tetragonal BaMn2Sb2 in I4/mmm, uniaxial strain ε = +2% along [100] by r²SCAN (remark: not the ground state) → total magnetic moment per atom 1.87 μB per atom
Zr5VAu2 in P-4m2 by WC (remark: not the ground state; doubtful: it includes the strain energy of another functional's geometry) → ΔEf -0.30 eV per atom
tetragonal ordered Mg0.5Cd0.5Te in P-4m2, (001) in-plane biaxial strain of +2.4%, no out-of-plane cell relaxation by SG4 → elastic strain energy 9.038 meV atom⁻¹, mean in-plane stress σ∥ (positive = tensile) 1.797 GPa
rhombohedral SrAuNiZn in R3m by r²SCAN → ΔEf -0.31 eV per atom
rhombohedral ordered Mg0.5Zn0.5Se in R-3m, (0001) in-plane biaxial strain of +2%, no out-of-plane cell relaxation by r²SCAN → elastic strain energy 8.159 meV atom⁻¹, mean in-plane stress σ∥ (positive = tensile) 3.290 GPa
cubic CaTiZnGa in F-43m by PBEsol+DMFT → computed band gap 0.00 eV
AlB7N8 in P3m1, +0.5% biaxial strain in the (0001) plane by HSE06 → computed band gap 4.79 eV
orthorhombic RuSi in Pnma by HSE06 → electronic density of states near the Fermi level (within about 0.2 eV) 0.403 states/eV per atom
Cs2SrMg2S4 in C2/m by SevenNet-l3i5 (machine-learned potential) → G_VRH 12.68 GPa, VRH Young's modulus 32.30 GPa, Poisson's ratio from the Hill-averaged bulk and shear moduli 0.273, longitudinal sound speed in the polycrystalline material 3.574 km/s, polycrystalline shear wave velocity 1.996 km/s, elastic Debye temperature θD 211.2 K
monoclinic ordered Sc0.5Ga0.5N in P2/m by r²SCAN (remark: without LO-TO splitting) → highest optical phonon frequency at Γ 714 1/cm
tetragonal FePt3 in I4/mmm by PBEsol → ΔEf -0.15 eV per atom [observed: FePt3 (Pm-3m): formation enthalpy -82.78 kJ/mol (high-temperature direct synthesis calorimetry)]
tetragonal ordered In0.8Al0.2Sb in I-4m2 by PBEsol → ΔEf -0.08 eV per atom
hexagonal TeO3 in P6_322 by HSE06 → computed band gap 1.85 eV [observed: TeO3 (VF3-type rhombohedral (phase I, beta-TeO3), R-3c): band gap 3.25 eV (powder)]
tetragonal Y2Zn in I4/mcm by MACE-MPA-0 (machine-learned potential) (remark: without LO-TO splitting) → highest optical phonon frequency at Γ 145 1/cm
ScZr3N4 in Cmmm by r²SCAN → electronic density of states near the Fermi level (within about 0.2 eV) 0.286 states/eV per atom
LaSc2NO2 in P-3m1 by r²SCAN → basal-plane ρe-ph at 300 K 11.44 micro-ohm cm, e-ph resistivity at 300 K (I ∥ c) 23.78 micro-ohm cm, electron-phonon mass enhancement parameter λ 0.193, mean free path le of conduction electrons at 300 K 17.86 nm
ZnSnF6 in Fm-3m by PBEsol → ΔEf -2.41 eV per atom
triclinic Cs3RbTlBr5 in P1 by PBEsol (remark: doubtful) → hole effective mass (harmonic mean over directions) 1.655 m_e
monoclinic ordered Mg0.5Hg0.5Se in C2/m by LDA (remark: doubtful: it includes the strain energy of another functional's geometry) → ΔEf -0.65 eV per atom
cubic LiTiPdIn in F-43m by DD-RSH-CAM → computed minimum direct band gap 1.189 eV
rhombohedral CdHfN2 in R-3m by revTPSS (remark: doubtful) → hole effective mass (harmonic mean over directions) 0.588 m_e
FeNi4 in Immm by SCAN → electronic density of states near the Fermi level (within about 0.2 eV) 0.870 states/eV per atom, spin polarization near EF -67.25 %, maximum local spin moment 3.010 Bohr magnetons
monoclinic BeAlSiPN2 in Cc by r²SCAN → hole effective mass (harmonic mean over directions) 0.849 m_e, maximum phonon frequency at Γ (simulation cell) 762.9 1/cm, E_mix (ref. BeAlSiN3 and BeAlSiP3, both Cc) 221.3 meV atom⁻¹
WPtGe in P4/nmm by PBEsol → min. optical phonon freq. at Γ (imag. as negative) 28.72 1/cm